1. Li3PO4 in Pnma, +3% biaxial strain in the (010) plane: r2SCAN meta-GGA lattice constant a 10.76 Å, lattice constant b 5.948 Å, lattice constant c 5.053 Å, density 2.379 g/cm³, mean distance to the nearest neighbour 1.698 Å, shortest distance from O to its first shell of neighbours 1.545 Å; vs experiment: Li3PO4 (Pnma): a = 10.483, b = 6.129, c = 4.926 Å (diffraction, on the paper's own axes); unstrained Li3PO4 (orthorhombic (S1_2), Pnma): density 2.45 g/cm³
2. CrKS2O8 in #147: HSE06 hybrid DFT net moment 0.25 μB/atom; vs experiment: saturation moment per atom 0.25 μB (powder, 1.8 K, magnetisation against field)
3. half-Heusler RhUSb: HSE06 hybrid DFT density of states within about 0.2 eV of the Fermi level 1.292 states/eV per atom, spin polarisation near the Fermi level 94.57 %, largest spin moment on one atom 2.058 μB
4. CuNCO in #8, +2.4% [010] uniaxial strain: HSE06 hybrid DFT mean electron mass 1.33 m_e
5. FeSi2 in #139: TM density of states within about 0.2 eV of the Fermi level 0.785 states/eV per atom, mean Fermi velocity 2.695 10⁵ m/s, spin polarisation near the Fermi level -55.91 %, largest spin moment on one atom 0.698 μB, energy relative to the Cmce structure 230.1 meV/atom
6. MnCr5 in #65: DFT (PBEsol) calculated band gap 0.00 eV
7. stannite-type SnHgCu2Se4, (001) plane strained biaxially by -1%: HSE06 hybrid DFT calculated smallest direct gap 0.329 eV; vs experiment: unstrained SnHgCu2Se4 (stannite, I-42m): band gap 0.17 eV (300 K, direct)
8. Pb2MgCaP4 in #82: DFT-LDA hole mass (harmonic mean over directions) 0.233 m_e
9. W5Te8 in #12, -1.5% [001] uniaxial strain: r2SCAN meta-GGA density of states within about 0.4 eV of the Fermi level 0.503 states/eV per atom, energy relative to the unstrained cell 2.100 meV/atom, uniaxial stress, positive in tension -1.906 GPa
10. Cd2Mg2TeSe3 in #6: revM06 calculated band gap 3.66 eV
11. GaIn3PdSr in #8, -1.5% [010] uniaxial strain: HSE06 hybrid DFT density of states within about 0.4 eV of the Fermi level 0.334 states/eV per atom, energy relative to the unstrained cell 1.435 meV/atom, uniaxial stress, positive in tension -1.122 GPa
12. orthorhombic PbCsBr3 in #62, +2% [001] uniaxial strain: r2SCAN meta-GGA lattice constant a 9.774 Å, lattice constant b 4.595 Å, lattice constant c 17.28 Å, density 4.962 g/cm³, mean distance to the nearest neighbour 3.118 Å, shortest distance from Pb to its first shell of neighbours 2.873 Å; vs experiment: PbCsBr3 (Pnma): a = 8.261 Å (powder XRD, on the paper's own axes); unstrained PbCsBr3 (orthorhombic, Pnma): density 4.87 g/cm³ (300 K)
13. Al7Cu6Pd in #10: DFT (PBEsol) volume 13.0 Å³/atom
14. Ga2Co2Se5 in #164: DFT-LDA (remark: doubtful) density of states within about 0.2 eV of the Fermi level 0.544 states/eV per atom
15. ordered Hg0.75Zn0.25Te in #25: r2SCAN meta-GGA calculated band gap 0.00 eV
16. C16H8N2 in #2: HSE06+D3(BJ) (remark: doubtful: the cell isn't fully relaxed) energy of formation 0.10 eV/atom